Simulation summary

HSE predicts that Zn3SSe2 (space group P4/nmm) has a calculated smallest direct gap of 2.793 eV. GGA-PBE gives In4BP5 (space group Cm) (+2% biaxial (001) strain at constant perpendicular cell length) a calculated smallest direct gap of 0.408 eV. r²SCAN gives Mg4SnGeSi2N8 (space group P1) a calculated smallest direct gap of 3.280 eV. HSE06@PBE predicts that a two-dimensional crystal of GST124 has a calculated smallest direct gap of 0.866 eV. HSE06@PBE gives Cs2Li2SiO4 (space group P-1) (under biaxial strain of -3.6% in the (100) plane) a calculated smallest direct gap of 5.907 eV. WC predicts that Y2ScAlN4 (space group R-3m) has a calculated smallest direct gap of 1.251 eV. DFT-LDA predicts that GaSc2N3 (space group Immm) has a calculated smallest direct gap of 1.615 eV. HSE06@PBE predicts that Ge2STe (space group Cm) has a calculated smallest direct gap of 0.797 eV. HSE predicts that Hf2ZrTiO8 (space group C222) has a calculated smallest direct gap of 4.569 eV. GW (G0W0@PBE) gives half-Heusler TiNiSi (uniaxial strain ∥ [111]: +1.6%, transverse dimensions constant) a calculated smallest direct gap of 1.983 eV. DFT-LDA gives cubic perovskite SZO a calculated smallest direct gap of 3.512 eV. PBE+D3(BJ) predicts that WSSe (space group P-3m1) (uniaxial strain ∥ [11-20]: +1.5%, transverse dimensions constant) has a calculated smallest direct gap of 1.615 eV. As measured, WSSe (alloy, P63/mmc) has an optical gap of 1.77 eV (1 layer, micro-photoluminescence peak). GGA-PBE predicts that Na3SbSeS3 (space group R3m) (under biaxial strain of -2.25% in the (0001) plane) has a calculated smallest direct gap of 1.633 eV. GGA-PBE predicts that GaAlN2 (space group P3m1) (-1.6% biaxial strain in the (0001) plane) has a calculated smallest direct gap of 2.766 eV. HSE gives Ga8P7As (space group Cm) (in the In8P7As lattice) a calculated smallest direct gap of 0.591 eV. GW (G0W0@PBE) gives strontium selenide (space group Fm-3m) (applied [001]–[110] shear of +2.4%) a calculated smallest direct gap of 3.967 eV. When unstrained SrSe (NaCl structure, Fm-3m) is measured, the smallest direct gap is 4.47 eV (2 K, at X). RPBE predicts that Sr2HfSnO6 (space group I4/m) has a calculated smallest direct gap of 4.388 eV. DFT-LDA gives SnBi4Te7 (space group P-3m1) (-0.75% biaxial strain in the (0001) plane) a calculated smallest direct gap of 0.237 eV. HSE predicts that tin monosulfide (space group Pnma) (under biaxial strain of -1.6% in the (010) plane) has a calculated smallest direct gap of 1.121 eV. In the lab, unstrained SnS (alpha-SnS, orthorhombic Pnma) shows a smallest direct gap of 1.3 eV (single crystal, 300 K, spectroscopic ellipsometry). GGA-PBEsol predicts that cubic perovskite cesium cadmium fluoride has a calculated smallest direct gap of 4.334 eV. vdW-DF gives CsCl-type silver iodide a calculated smallest direct gap of 0.922 eV. Measurements on AgI (P63mc) find a band gap of 2.8 eV. GW (G0W0@PBEsol) gives rock-salt NaCl (space group Fm-3m) a calculated smallest direct gap of 7.998 eV. In the lab, it shows a band gap of 8.72 eV (from Wannier series limit, n=1 and 2 lines, optical exciton series). HSE06@PBE predicts that HfZrSe4 (space group Pmmn) has a calculated smallest direct gap of 1.142 eV. GFN1-xTB (tight binding) gives Ge5Si3 (space group P3m1) a calculated smallest direct gap of 0.709 eV.